DFT results

According to DFT (PBEsol), Y$_{2}$ZnFe$_{3}$ in R-3m has a lowest optical phonon at the zone centre (negative if imaginary) of 115.6 cm⁻¹.
At the rVV10 level, HfMo3Se2Te6 in P3m1 shows a density of states within about 0.4 eV of the Fermi level of 0.294 states/eV per atom, a shear modulus (Hill average) of 19.18 GPa, a Young's modulus (Hill average) of 49.31 GPa, an elastic constant C11 of 92.25 GPa, an elastic constant C12 of 37.44 GPa and an elastic constant C13 of 15.35 GPa.
At the GFN1-xTB (tight binding) level, Ti$_{3}$NbC$_{4}$ in R-3m shows a volume of 9.4 Å³/atom.
At the rMS-RPBEl level, Y$_{2}$MnFe$_{3}$Al$_{4}$C$_{2}$ in Fmmm (remark: doubtful: it includes the strain energy of another functional's geometry) shows an energy of formation of -0.29 eV/atom.
At the r2SCAN meta-GGA level, Mn2FeIn in F-43m (remark: not the ground state) shows a density of states within about 0.2 eV of the Fermi level of 1.000 states/eV per atom, a mean Fermi velocity of 3.019 10⁵ m/s, a spin polarisation near the Fermi level of -67.24 % and a largest spin moment on one atom of 3.869 μB.
At the PET-OMat-S (machine-learned potential) level, SnSi$_{5}$C$_{6}$ in P-4m2 shows a bulk modulus of 189 GPa.
At the DFT (PBEsol) level, MAX-phase Ta$_{2}$GaC (biaxial ε$_{∥}$ = +2.4%, (0001) plane) shows a volume of 14.3 Å³/atom.
At the PET-MAD-S 1.6 (machine-learned potential) level, CaPdCuZn in R3m shows an energy of formation of -0.43 eV/atom.
At the r2SCAN meta-GGA level, lanthanum niobate in I4$_{1}$/a (biaxial ε$_{∥}$ = -0.8%, (001) plane) shows a volume of 14.0 Å³/atom. As measured, unstrained LaNbO4 (C2/c) has a volume of 13.85 Å³/atom (diffraction).
According to r2SCAN meta-GGA, BaAuSn in Imm2 has a density of 8.536 g/cm³, a mean distance to the nearest neighbour of 3.067 Å, a lattice constant a of 4.989 Å, a lattice constant b of 8.258 Å, a lattice constant c of 8.555 Å and a mean distance from the Au site to its 3 nearest neighbours of 2.905 Å.
At the r2SCAN meta-GGA level, CdAg$_{5}$ in F-43m shows a density of states within about 0.2 eV of the Fermi level of 0.335 states/eV per atom.
At the DFT (PBEsol) level, CaPdAuP$_{2}$ in I-4m2 shows a resistivity times mean free path, ρλ (in the basal plane) of 21.50 10⁻¹⁶ Ω m², a resistivity times mean free path, ρλ (along c) of 15.38 10⁻¹⁶ Ω m², a Poisson's ratio (Hill average) of 0.353, a longitudinal speed of sound in a polycrystal of 4.497 km/s, a transverse speed of sound in a polycrystal of 2.141 km/s and an elastic Debye temperature of 277.1 K.
At the r²SCAN+D4 level, MgCd$_{3}$S$_{2}$Se$_{2}$ in Fmm2 shows a mean electronic relative permittivity of 5.340 and a long-wavelength refractive index (mean over directions) of 2.311.
At the rev-vdW-DF2 level, Zr$_{3}$C$_{2}$ in P-3m1 shows a density of states within about 0.2 eV of the Fermi level of 0.508 states/eV per atom.
At the BEEF-vdW level, Sr$_{2}$BN$_{2}$Cl in R-3m shows a theoretical band gap of 2.55 eV.
According to HSE06+D3(BJ), Tl$_{2}$Ga$_{2}$Se$_{3}$Te in R3m (biaxial ε$_{∥}$ = +1.6%, (0001) plane) has a theoretical band gap of 0.32 eV.
At the r²SCAN+D3(BJ)-ATM level, NaGaSe$_{2}$ in I-42d shows a theoretical band gap of 2.43 eV.
At the MACE-MPA-0 (machine-learned potential) level, Pd2Si in Fm-3m shows a shear modulus (Hill average) of 44.52 GPa, a Young's modulus (Hill average) of 120.5 GPa, an energy relative to the P-62m structure of 56.77 meV/atom, a Poisson's ratio (Hill average) of 0.354, a longitudinal speed of sound in a polycrystal of 4.812 km/s and a transverse speed of sound in a polycrystal of 2.289 km/s.
At the GW (G0W0@r²SCAN) level, KCO$_{2}$H in Cmcm shows a theoretical band gap of 8.28 eV.
According to OFR2, BaMgC$_{2}$O$_{6}$ in R-3 (at the lattice parameters of SrMgC$_{2}$O$_{6}$) has a theoretical smallest direct gap of 4.332 eV.
According to HSE06 hybrid DFT, W$_{4}$TaN$_{5}$ in P-6m2 has an energy of formation of -0.25 eV/atom.
At the PET-OMAD-S (machine-learned potential) level, InGa$_{2}$P$_{3}$ in Cc shows an energy of formation of -0.33 eV/atom.
At the DFT (PBEsol) level, ScCo$_{2}$BSi in I4mm shows a phonon-limited resistivity at 300 K of 9.9 μΩ cm.
At the r2SCAN meta-GGA level, K2NiF4-type Ba$_{2}$ZrO$_{4}$ (under 12 GPa pressure) shows a volume of 15.6 Å³/atom. In the lab, Ba2ZrO4 (I4/mmm) at ambient pressure shows a volume of 17.16 Å³/atom (diffraction).